First-principles data

PET-OMat-S (machine-learned potential) gives TaVC2 (No. 123) a formation energy from the elements of -0.52 eV per atom.
MACE-MPA-0 (machine-learned potential) predicts that CaCeZr2O7 (No. 74) has a formation energy from the elements of -3.46 eV per atom.
DFT (LDA) gives RuNi2Si6 (No. 164) a formation energy from the elements of -0.42 eV per atom.
DFT-PBE predicts that Zn2La (No. 227) has a formation energy from the elements of -0.32 eV per atom. Measurements on Zn2La (Imma) find a formation enthalpy of -101 kJ/mol (give or take 0.061, at 298 K, by solution calorimetry in tin).